- BiSbTe3 (space group Cm): PET-MAD-S 1.6+D3(BJ) (machine-learned potential) (remark: without LO-TO splitting) top zone-centre optical mode 167 cm⁻¹; vs measured: BiSbTe3 (alloy, R-3m): highest zone-centre phonon = 155.5 cm⁻¹ (Raman)